DFT results

Ti2Pb2P3F3 in Pmmm, #47, biaxial ε∥ = -3%, (001) plane
functional: SevenNet-0 (machine-learned potential)
atomic volume: 17 Å^3/atom

PX-phase TiPbO3
functional: DFT-PBE
atomic volume: 15 Å^3/atom
experiment: volume 14.65 Å³/atom (293 K, diffraction)

Ga2Zr3 in P4/mbm, #127
functional: PET-OMAD-S (machine-learned potential)
atomic volume: 19 Å^3/atom
experiment: volume 19.94 Å³/atom (diffraction)

Al3YN4 in Pm-3m, #221
functional: DFT-r2SCAN
atomic volume: 10 Å^3/atom

MoN in P6_3/mmc, #194, biaxial ε∥ = +2%, (0001) plane
functional: MACE-MPA-0 (machine-learned potential)
atomic volume: 10 Å^3/atom
experiment: unstrained MoN (P63mc): volume 10.01 Å³/atom (diffraction)

TiHfSi2O8 in I-4m2, #119
functional: SevenNet-0+D3(BJ) (machine-learned potential)
atomic volume: 10 Å^3/atom

Ag
functional: DFT (LDA)
atomic volume: 16 Å^3/atom
experiment: volume 17.05 Å³/atom (293 K, diffraction)

CuSiO3 in Pmn2_1, #31, pressure: 1 GPa
functional: r²SCAN+D4
atomic volume: 12 Å^3/atom
experiment: CuSiO3 (R-3) at ambient pressure: volume 15.50 Å³/atom (diffraction)

In2SeS in Pmn2_1, #31
functional: DFT-r2SCAN
atomic volume: 26 Å^3/atom

Sn4CuAu3 in P2/m, #10, uniaxially strained by -1.5% along [001]
functional: DFT-PBEsol
atomic volume: 21 Å^3/atom

InNa5Se2S2 in P2_1, #4, uniaxially strained by +1% along [001]
functional: PET-MAD-S 1.6 (machine-learned potential)
atomic volume: 25 Å^3/atom

ZnCdSSe in P3m1, #156, biaxial ε∥ = +1.5%, (11-20) plane
functional: DFT-PBE
atomic volume: 25 Å^3/atom

AgRb5Te3 in P-62m, #189
functional: PET-OMAD-S (machine-learned potential)
atomic volume: 47 Å^3/atom

ZnMgNF in P-6m2, #187, biaxial ε∥ = -2%, (0001) plane
functional: DFT-PBEsol
atomic volume: 12 Å^3/atom

fluorite-type Sn2Pt in Fm-3m, #225
functional: DFT-r2SCAN
atomic volume: 23 Å^3/atom
experiment: volume 22.19 Å³/atom (diffraction)

IrOTe in P3m1, #156
functional: DFT-PBEsol
atomic volume: 16 Å^3/atom